Calculated properties

| crystal | space group | method | atomic volume [Å³/atom] | observed |
|---|---|---|---|---|
| Mn2CoSn | F-43m, no. 216 | DFT (r2SCAN) | 14.9 | - |
| CdHg2Zn2O5 | R3m | hybrid DFT (HSE06) | 14.8 | - |
| CsLaTl2I6 | R3, no. 146 | SevenNet-0 (machine-learned potential) | 54.5 | - |
| La2O3 | Pnma | DFT (r2SCAN) | 15.8 | La2O3 (Ia-3): volume 18.62 Å³/atom (diffraction) |